First-principles data

* Zn3Cd4S5Te2 (R3m), neutral S vacancy (site 1 of 5), 42 atoms/cell: HSE06 calculated largest eigenvalue gap in the neighborhood of the Fermi level 0.437 eV, calculated gap between the highest occupied and lowest unoccupied levels 0.437 eV
* Cd3BeS4 (I-42m): HSE06 calculated largest eigenvalue gap in the neighborhood of the Fermi level 2.705 eV, calculated gap between the highest occupied and lowest unoccupied levels 2.705 eV
* Cd2Zn3S3Se2 (Imm2): HSE06 calculated largest eigenvalue gap in the neighborhood of the Fermi level 2.241 eV, calculated gap between the highest occupied and lowest unoccupied levels 2.241 eV
* Pb4S2SeTe (Pm), neutral S-on-Se antisite, 32-atom cell: LDA calculated largest eigenvalue gap in the neighborhood of the Fermi level 0.236 eV, calculated gap between the highest occupied and lowest unoccupied levels 0.236 eV
* Be2MgS3 (Cc), Te atom occupying a S lattice site (next to 2 Be), 1 out of 18: DD-r2SCANH calculated largest eigenvalue gap in the neighborhood of the Fermi level 4.261 eV, calculated gap between the highest occupied and lowest unoccupied levels 4.261 eV
* VInO4-I, Hg atom occupying an In lattice site (site 1 of 2), 1 out of 4: EV93 calculated largest eigenvalue gap in the neighborhood of the Fermi level 2.892 eV, calculated gap between the highest occupied and lowest unoccupied levels 0.000 eV
* Bi2O2Se (I4/mmm), Ga substituting for Bi, 10% Ga: HSE06 calculated largest eigenvalue gap in the neighborhood of the Fermi level 1.328 eV, calculated gap between the highest occupied and lowest unoccupied levels 1.328 eV
* Fe2BiScO6 (Amm2): HSE06 (remark: not the ground state) calculated largest eigenvalue gap in the neighborhood of the Fermi level 2.643 eV, calculated gap between the highest occupied and lowest unoccupied levels 2.643 eV, largest local spin magnetic moment μ_spin 3.958 μ_B
* CsCrTe2 (R3m): HISS calculated largest eigenvalue gap in the neighborhood of the Fermi level 0.962 eV, calculated gap between the highest occupied and lowest unoccupied levels 0.962 eV, largest local spin magnetic moment μ_spin 3.611 μ_B
* Pt2ZrS3Se3 (P3m1), Cl atom occupying a Se lattice site (site 2 of 3), 1 out of 12: r2SCAN+rVV10 calculated largest eigenvalue gap in the neighborhood of the Fermi level 0.473 eV, calculated gap between the highest occupied and lowest unoccupied levels 0.000 eV
* ordered Mg0.25Zn0.75S0.75Te0.25 (Pm): HSE06 calculated largest eigenvalue gap in the neighborhood of the Fermi level 2.206 eV, calculated gap between the highest occupied and lowest unoccupied levels 2.206 eV
* TiZnN2 (I-42d), neutral Zn vacancy, 40 atoms/cell: r2SCAN calculated largest eigenvalue gap in the neighborhood of the Fermi level 1.772 eV, calculated gap between the highest occupied and lowest unoccupied levels 0.000 eV
* AlAg2BO4 (I-4): PBEsol+D3(BJ) calculated largest eigenvalue gap in the neighborhood of the Fermi level 0.792 eV, calculated gap between the highest occupied and lowest unoccupied levels 0.792 eV
* ordered Hg0.5Zn0.5S (Pmc21), Al atom occupying a Zn lattice site, 1 out of 8: HSE06 calculated largest eigenvalue gap in the neighborhood of the Fermi level 1.529 eV, calculated gap between the highest occupied and lowest unoccupied levels 0.000 eV
* SiS2 (P21/c): r2SCAN+D3(BJ) calculated largest eigenvalue gap in the neighborhood of the Fermi level 3.406 eV, calculated gap between the highest occupied and lowest unoccupied levels 3.406 eV
* MgCN2 (R-3m), Ta atom occupying a Mg lattice site, 1 out of 16: SCAN calculated largest eigenvalue gap in the neighborhood of the Fermi level 2.961 eV, calculated gap between the highest occupied and lowest unoccupied levels 1.096 eV
* NpLi2Na2O5 (Cm), Pb atom occupying a Na lattice site (site 1 of 2), 1 out of 8: LDA+U (remark: doubtful) calculated largest eigenvalue gap in the neighborhood of the Fermi level 0.994 eV
* InSc2Y3N6 (P2/m), neutral Sc antisite on the Y site (site 1 of 2), 24 atoms/cell: HSE06 calculated largest eigenvalue gap in the neighborhood of the Fermi level 1.468 eV, calculated gap between the highest occupied and lowest unoccupied levels 1.468 eV
* Ca2MnSbO6 (P21/m): HSE06 (remark: not the ground state) calculated largest eigenvalue gap in the neighborhood of the Fermi level 2.226 eV, calculated gap between the highest occupied and lowest unoccupied levels 2.226 eV, largest local spin magnetic moment μ_spin 3.526 μ_B
* GaMg2PN4 (Pmn21), Ge atom occupying a Ga lattice site, 1 out of 4: PBEsol calculated largest eigenvalue gap in the neighborhood of the Fermi level 1.451 eV, calculated gap between the highest occupied and lowest unoccupied levels 0.000 eV
* IrGaS (Pmn21): rMGGAC calculated largest eigenvalue gap in the neighborhood of the Fermi level 0.883 eV, calculated gap between the highest occupied and lowest unoccupied levels 0.883 eV
* Zn3Mg3S4Se2 (Cm): r2SCAN calculated largest eigenvalue gap in the neighborhood of the Fermi level 2.797 eV, calculated gap between the highest occupied and lowest unoccupied levels 2.797 eV
* TaKO3 (C2/c), Ba atom occupying a K lattice site, 1 out of 8: DD-r2SCANH calculated largest eigenvalue gap in the neighborhood of the Fermi level 3.803 eV, calculated gap between the highest occupied and lowest unoccupied levels 3.013 eV, net spin magnetisation per cell 1 μ_B, largest local spin magnetic moment μ_spin 0.230 μ_B [experiment: undoped TaKO3 (perovskite, Pm-3m): band gap = 3.5 eV]
* PdLiKCl6 (P312): HSE06 calculated largest eigenvalue gap in the neighborhood of the Fermi level 2.769 eV, calculated gap between the highest occupied and lowest unoccupied levels 2.769 eV
* HfTlS2F (P21/m): HSE06 calculated largest eigenvalue gap in the neighborhood of the Fermi level 2.224 eV, calculated gap between the highest occupied and lowest unoccupied levels 2.224 eV
* B-V2O5, Ir atom occupying a vanadium lattice site, 1 out of 8: GW (G0W0@r2SCAN) calculated largest eigenvalue gap in the neighborhood of the Fermi level 1.139 eV, calculated gap between the highest occupied and lowest unoccupied levels 1.139 eV [experiment: V2O5 (Pmmn): band gap = 2.17 eV (n-type, bulk oxide)]
* pinchite (Hg5O4Cl2), neutral O self-interstitial, 44 atoms/cell: PBE0-1/3 calculated largest eigenvalue gap in the neighborhood of the Fermi level 2.813 eV, calculated gap between the highest occupied and lowest unoccupied levels 2.813 eV
* PbSeO4 (P21/c), neutral Pb vacancy, 24 atoms/cell: r2SCAN calculated largest eigenvalue gap in the neighborhood of the Fermi level 2.985 eV, calculated gap between the highest occupied and lowest unoccupied levels 0.276 eV [experiment: undoped PbSeO4 (P21/c): band gap = 4.3 eV (powder, diffuse reflectance)]
* ZrP2O6F2, neutral F vacancy in a sheet, 33 atoms/cell: HSE06 calculated largest eigenvalue gap in the neighborhood of the Fermi level 3.321 eV, calculated gap between the highest occupied and lowest unoccupied levels 3.321 eV, net spin magnetisation per cell 1 μ_B, largest local spin magnetic moment μ_spin 0.148 μ_B
* Al4GaInSb6 (Pm), neutral Al antisite on the In site, 48 atoms/cell: HSE06 calculated largest eigenvalue gap in the neighborhood of the Fermi level 1.404 eV, calculated gap between the highest occupied and lowest unoccupied levels 1.404 eV
* Zn5Cd2S7 (R3m), neutral Cd vacancy (site 1 of 2), 42 atoms/cell: LDA (remark: doubtful: the moment doesn't fit the electron count, so bands are partly filled on this k-mesh) calculated largest eigenvalue gap in the neighborhood of the Fermi level 1.308 eV, calculated gap between the highest occupied and lowest unoccupied levels 0.000 eV
* ordered Cd0.75Hg0.25S (Pm), Li atom occupying a Cd lattice site (site 2 of 3), 1 out of 12: HSE06 calculated largest eigenvalue gap in the neighborhood of the Fermi level 1.778 eV, calculated gap between the highest occupied and lowest unoccupied levels 0.000 eV